{"compound": "Sc₂MgO₄", "space_group": "#64", "method": "MS1", "formation energy [eV per atom]": -3.2}
{"compound": "Al₂Ga₃AsNP₃", "space_group": "#20", "system": "(001) in-plane biaxial strain of +1%", "method": "GGA-PBEsol", "energy relative to the unstrained cell [meV/atom]": 1.586, "mean in-plane stress, positive in tension [GPa]": 1.386}
{"compound": "Mg₅Be₂S₄Se₃", "space_group": "#160", "method": "r²SCAN", "electron effective mass [electron masses]": 0.27}
{"compound": "Co₃Ti₅", "space_group": "#123", "system": "pressurized to 9 GPa", "method": "DFT-LDA", "remark": "doubtful: the result may owe much to the strain of another method's geometry", "largest spin moment on one atom [μB]": 0.078}
{"compound": "CuInCs₄As₂", "space_group": "#12", "method": "PET-OMAD-S (machine-learned potential)", "bulk modulus [GPa]": 17}
{"compound": "Ca2Au2Cd3", "space_group": "C2/m", "method": "BEEF-vdW", "formation energy [eV per atom]": -0.5}
{"compound": "GaIn₃Cu₄Ba₂", "space_group": "#115", "method": "PET-OMat-S (machine-learned potential)", "volume [Å³ per atom]": 24}
{"compound": "NiSbSe4", "space_group": "C2/m", "system": "at 0.5 GPa", "method": "PBEsol+DMFT", "largest lasting moment of a d shell in the paramagnet [μB]": 0.205, "largest instantaneous moment of a d shell [μB]": 1.105, "mass enhancement of the quasiparticles": 1.178}
{"compound": "CoPtO₂", "space_group": "#166", "system": "uniaxial [0001] strain of +3%, laterally clamped", "method": "r²SCAN", "mean distance to the nearest neighbour [Å]": 1.951, "shortest distance from O to its first shell of neighbours [Å]": 1.917, "longest distance from O to its first shell of neighbours [Å]": 2.053}
{"compound": "C₁₃H₁₆Ru", "space_group": "#19", "system": "pressurized to 2 GPa", "method": "PET-MAD-S 1.6+D3(BJ) (machine-learned potential)", "volume [Å³ per atom]": 7, "experiment": "C13H16Ru (P212121) at ambient pressure: volume 8.90 Å³/atom (150 K, diffraction)"}
{"compound": "beta-V₂Zn₂O₇", "system": "(001) in-plane biaxial strain of -4.5%", "method": "v2-sregTM", "theoretical smallest direct gap [eV]": 2.540}
{"compound": "CuIn₄O₇", "space_group": "#12", "system": "pressurized to 16 GPa", "method": "PBEsol+DMFT", "largest lasting moment of a d shell in the paramagnet [μB]": 0.739, "largest instantaneous moment of a d shell [μB]": 0.900}
{"compound": "RuNiSmGe₂", "space_group": "#119", "method": "GGA-PBEsol", "lowest optical phonon at the zone centre (negative if imaginary) [cm⁻¹]": 115.4}
{"compound": "AlGa₃Zn₂O₈", "space_group": "#166", "system": "shear strain of +5.4% between the [1-100] and [0001] directions", "method": "mBJ", "electron effective mass [electron masses]": 0.36}
{"compound": "PbMg₂Cl₆", "space_group": "#162", "method": "GGA-PBEsol", "remark": "doubtful", "hole mass (harmonic mean over directions) [m_e]": 1.287}
{"compound": "Al₂YLa₃O₉", "space_group": "#156", "method": "HSE", "density [g/cm³]": 5.770, "mean distance to the nearest neighbour [Å]": 2.159, "lattice constant a [Å]": 3.664, "lattice constant c [Å]": 17.41, "mean distance from the Al site to its 4 nearest neighbours [Å]": 2.035}
{"compound": "C₇H₇ClN₂S", "space_group": "#2", "system": "pressurized to 2 GPa", "method": "DFT-LDA", "remark": "doubtful", "hole mass (harmonic mean over directions) [m_e]": 2.938}
{"compound": "Sr2Ge3Se8", "space_group": "C2/m", "method": "HSE", "theoretical band gap [eV]": 0.5}
{"compound": "Cd₄Hg₂S₃Se₃", "space_group": "#156", "system": "(0001)-plane biaxial strain: +1.6%, cell clamped out of plane", "method": "HSE", "theoretical smallest direct gap [eV]": 0.925, "energy relative to the unstrained cell [meV/atom]": 4.773, "mean in-plane stress, positive in tension [GPa]": 1.874}
{"compound": "MoNb₂Ge₂", "space_group": "#127", "method": "PET-OMAD-S (machine-learned potential)", "remark": "without LO-TO splitting", "highest zone-center phonon [cm⁻¹]": 295}
{"compound": "C6H11NO5", "space_group": "P1", "method": "SevenNet-l3i5+D3(BJ) (machine-learned potential)", "bulk modulus [GPa]": 18}
{"compound": "Pt₂LaSrP₂", "space_group": "#164", "system": "(0001) in-plane biaxial strain of -1%", "method": "rev-vdW-DF2", "density of states within about 0.2 eV of the Fermi level [states/eV per atom]": 0.257}
{"compound": "C4H8N2S2", "space_group": "C2/c", "method": "HISS", "theoretical smallest direct gap [eV]": 5.859, "hole mass (harmonic mean over directions) [m_e]": 3.789}
{"compound": "Ga₂Rh₃Ca", "space_group": "#191", "method": "r2SCAN+SOC", "formation energy [eV per atom]": -0.7}
{"compound": "PtCoFe₂", "space_group": "#139", "method": "PET-OMat-S (machine-learned potential)", "lowest optical phonon at the zone centre (negative if imaginary) [cm⁻¹]": 125.6}
{"compound": "MgYNO", "space_group": "Pca21", "method": "OFR2", "volume [Å³ per atom]": 13}
{"compound": "RbInBiH", "space_group": "R3m", "method": "r²SCAN", "lattice constant a [Å]": 4.710, "lattice constant c [Å]": 20.22, "density [g/cm³]": 5.260, "mean distance to the nearest neighbour [Å]": 2.382}
{"compound": "BaCo6As2", "space_group": "P4/mmm", "system": "+1.6% biaxial strain in the (001) plane", "method": "GGA-PBEsol", "remark": "doubtful", "energy relative to the unstrained cell [meV/atom]": 1.710}
{"compound": "C₁₀H₆S₂", "space_group": "#2", "system": "pressurized to 4 GPa", "method": "r2SCAN+D3(BJ)", "longest distance from H to its first shell of neighbours [Å]": 1.079, "change in volume [%]": -15.90}
{"compound": "Cs2MnF4", "space_group": "I4/mmm", "method": "HSE", "volume [Å³ per atom]": 20}
{"compound": "SnPdTe3Se", "space_group": "P3m1", "system": "+0.75% biaxial strain in the (0001) plane", "method": "r²SCAN", "density of states within about 0.2 eV of the Fermi level [states/eV per atom]": 0.388, "energy relative to the unstrained cell [meV/atom]": 0.869, "mean in-plane stress, positive in tension [GPa]": 0.653}
{"compound": "C₅H₆N₂O₄", "space_group": "#2", "system": "(010) in-plane biaxial strain of +2%", "method": "HSE06+D3", "theoretical smallest direct gap [eV]": 5.002}